First-principles data

| Crystal | lab value | Theory | Volume [Å³ per atom] |
|---|---|---|---|
| tetragonal CsAuCl3 perovskite | volume = 30.49 Å³/atom (diffraction) | r2SCAN-L | 30.5 |